Simulation summary

[HSE] hexagonal Mn5Fe (space group P-6m2): longitudinal wave speed cL in a polycrystal = 7.423 km s⁻¹, transverse wave speed cT in a polycrystalline solid = 3.717 km s⁻¹, Debye temperature (elastic) = 574.4 K
[MACE-MPA-0 (machine-learned potential)] cubic Hf2Ru6C (space group Fm-3m): longitudinal wave speed cL in a polycrystal = 5.397 km s⁻¹, transverse wave speed cT in a polycrystalline solid = 2.682 km s⁻¹, Debye temperature (elastic) = 368.6 K
[GGA-PBEsol] rhombohedral Cs3Rb2CuBiSb (space group R3m): longitudinal wave speed cL in a polycrystal = 2.174 km s⁻¹, transverse wave speed cT in a polycrystalline solid = 1.157 km s⁻¹, Debye temperature (elastic) = 111.2 K
[MACE-MPA-0 (machine-learned potential)] cubic SrCaSi (space group F-43m): longitudinal wave speed cL in a polycrystal = 4.899 km s⁻¹, transverse wave speed cT in a polycrystalline solid = 2.913 km s⁻¹, Debye temperature (elastic) = 300.9 K
[GGA-PBEsol] orthorhombic Y3BiO4Se2 (space group Amm2): longitudinal wave speed cL in a polycrystal = 4.478 km s⁻¹, transverse wave speed cT in a polycrystalline solid = 2.274 km s⁻¹, Debye temperature (elastic) = 293.0 K
[PET-OMat-S (machine-learned potential)] monoclinic Ga3B5In4P8As4 (space group C2): longitudinal wave speed cL in a polycrystal = 5.698 km s⁻¹, transverse wave speed cT in a polycrystalline solid = 3.240 km s⁻¹, Debye temperature (elastic) = 402.2 K
[GGA-PBEsol] orthorhombic Sr2MgBiP (space group Cmc2_1): longitudinal wave speed cL in a polycrystal = 3.778 km s⁻¹, transverse wave speed cT in a polycrystalline solid = 2.199 km s⁻¹, Debye temperature (elastic) = 232.9 K
[GGA-PBEsol] cubic tungsten trisulfide (space group Pm-3m): longitudinal wave speed cL in a polycrystal = 5.872 km s⁻¹, transverse wave speed cT in a polycrystalline solid = 3.049 km s⁻¹, Debye temperature (elastic) = 347.6 K
[PET-OMAD-S (machine-learned potential)] trigonal Al2InB3P3Sb3 (space group P31m): longitudinal wave speed cL in a polycrystal = 5.768 km s⁻¹, transverse wave speed cT in a polycrystalline solid = 3.371 km s⁻¹, Debye temperature (elastic) = 410.9 K
[GGA-PBEsol] cubic Sr2Ca6Ir (space group Fm-3m): longitudinal wave speed cL in a polycrystal = 3.160 km s⁻¹, transverse wave speed cT in a polycrystalline solid = 1.742 km s⁻¹, Debye temperature (elastic) = 169.9 K
[GGA-PBEsol] FeCo3Ni2 (space group C2/m): longitudinal wave speed cL in a polycrystal = 6.254 km s⁻¹, transverse wave speed cT in a polycrystalline solid = 3.251 km s⁻¹, Debye temperature (elastic) = 494.0 K
[GGA-PBEsol] rhombohedral Sr3CaPt2Pd (space group R3m): longitudinal wave speed cL in a polycrystal = 3.276 km s⁻¹, transverse wave speed cT in a polycrystalline solid = 1.708 km s⁻¹, Debye temperature (elastic) = 191.3 K
[GGA-PBEsol] monoclinic ordered YAgSe0.75S0.25Te (space group Pm): longitudinal wave speed cL in a polycrystal = 3.597 km s⁻¹, transverse wave speed cT in a polycrystalline solid = 1.565 km s⁻¹, Debye temperature (elastic) = 178.3 K
[r²SCAN] Co5GaB2 (space group Immm) (remark: doubtful: it relaxed to a cell whose proportions differ from the given one's by over 8%): longitudinal wave speed cL in a polycrystal = 6.444 km s⁻¹, transverse wave speed cT in a polycrystalline solid = 3.465 km s⁻¹, Debye temperature (elastic) = 537.1 K
[GGA-PBEsol] monoclinic ordered GaP0.6As0.4 (space group Cm): longitudinal wave speed cL in a polycrystal = 5.554 km s⁻¹, transverse wave speed cT in a polycrystalline solid = 3.242 km s⁻¹, Debye temperature (elastic) = 387.6 K
[GGA-PBEsol] Y5Rh2O12 (space group C2/m): longitudinal wave speed cL in a polycrystal = 6.625 km s⁻¹, transverse wave speed cT in a polycrystalline solid = 3.447 km s⁻¹, Debye temperature (elastic) = 490.2 K
[GGA-PBEsol] Fe4Pt2Pd2Ni (space group C2/m): longitudinal wave speed cL in a polycrystal = 4.910 km s⁻¹, transverse wave speed cT in a polycrystalline solid = 2.352 km s⁻¹, Debye temperature (elastic) = 334.7 K
[SevenNet-l3i5 (machine-learned potential)] cubic strontium nitride fluoride (space group Fd-3m): longitudinal wave speed cL in a polycrystal = 4.632 km s⁻¹, transverse wave speed cT in a polycrystalline solid = 2.694 km s⁻¹, Debye temperature (elastic) = 331.6 K
[PET-OMAD-S (machine-learned potential)] cubic Pd6BBi2 (space group Fm-3m): longitudinal wave speed cL in a polycrystal = 3.659 km s⁻¹, transverse wave speed cT in a polycrystalline solid = 1.290 km s⁻¹, Debye temperature (elastic) = 172.5 K
[PET-OMat-S (machine-learned potential)] cubic HfFe5 (space group F-43m): longitudinal wave speed cL in a polycrystal = 5.065 km s⁻¹, transverse wave speed cT in a polycrystalline solid = 2.653 km s⁻¹, Debye temperature (elastic) = 376.6 K
[SevenNet-0 (machine-learned potential)] cubic Mn4GeS8 (space group F-43m): longitudinal wave speed cL in a polycrystal = 4.629 km s⁻¹, transverse wave speed cT in a polycrystalline solid = 2.485 km s⁻¹, Debye temperature (elastic) = 313.1 K
[PET-OMat-S (machine-learned potential)] cubic Co4InO8 (space group F-43m): longitudinal wave speed cL in a polycrystal = 6.105 km s⁻¹, transverse wave speed cT in a polycrystalline solid = 2.913 km s⁻¹, Debye temperature (elastic) = 440.9 K
[MEAM (force field)] L12 VPd3: longitudinal wave speed cL in a polycrystal = 5.380 km s⁻¹, transverse wave speed cT in a polycrystalline solid = 2.463 km s⁻¹, Debye temperature (elastic) = 339.1 K [experiment: VPd3 (I4/mmm): longitudinal speed of sound = 5.137 km/s (polycrystal, ultrasonic), transverse speed of sound = 2.664 km/s (polycrystal, ultrasonic)]
[GGA-PBEsol] monoclinic ordered Cs0.5Rb0.5Ag3Te0.5S1.5 (space group Cm): longitudinal wave speed cL in a polycrystal = 2.106 km s⁻¹, transverse wave speed cT in a polycrystalline solid = 1.167 km s⁻¹, Debye temperature (elastic) = 123.7 K